First-principles data

AlGa3Ni3 (space group I4_1/acd) was studied in r²SCAN, where its volume per atom equals 13.0 Å3/atom.
rock-salt ThN (space group Fm-3m) was studied in r2SCAN+rVV10, where its volume per atom equals 17.1 Å3/atom. Measurements on it find a volume of 17.07 Å³/atom (diffraction).
Within r2SCAN+rVV10, Cs2S5Sc4 (space group P-1) (spin-restricted) is found to have a volume per atom of 31.7 Å3/atom.
Within r²SCAN, B3Fe (space group P-1) (spin-restricted) is found to have a volume per atom of 7.4 Å3/atom.
Within HSE06+D3, Ca2NNaTe (space group Imma) is found to have a volume per atom of 21.2 Å3/atom.
Na2O7W2 (space group P2_1/c) was studied in r²SCAN, where its volume per atom equals 13.5 Å3/atom. Experiment gives Na2O7W2 (Cmce) a volume of 14.36 Å³/atom (diffraction).
Within r²SCAN, MgN2Ta (space group I4_1/amd) is found to have a volume per atom of 10.2 Å3/atom.
Within r²SCAN, Au2NiPb6 (space group P-62m) is found to have a volume per atom of 24.7 Å3/atom.
Within PBEsol, S8V5 (space group C2/m) is found to have a volume per atom of 15.5 Å3/atom.
Within r²SCAN, Fe8Ga (space group I4/mmm) is found to have a volume per atom of 11.9 Å3/atom.
Within r2SCANh, O6SnTa2 (space group C2/c) is found to have a volume per atom of 13.1 Å3/atom. Measurements on O6SnTa2 (Cc) find a volume of 12.85 Å³/atom (diffraction).
ordered Na2PdPtIn0.5Ga0.5 (space group P2/m) was studied in r²SCAN, where its volume per atom equals 20.9 Å3/atom.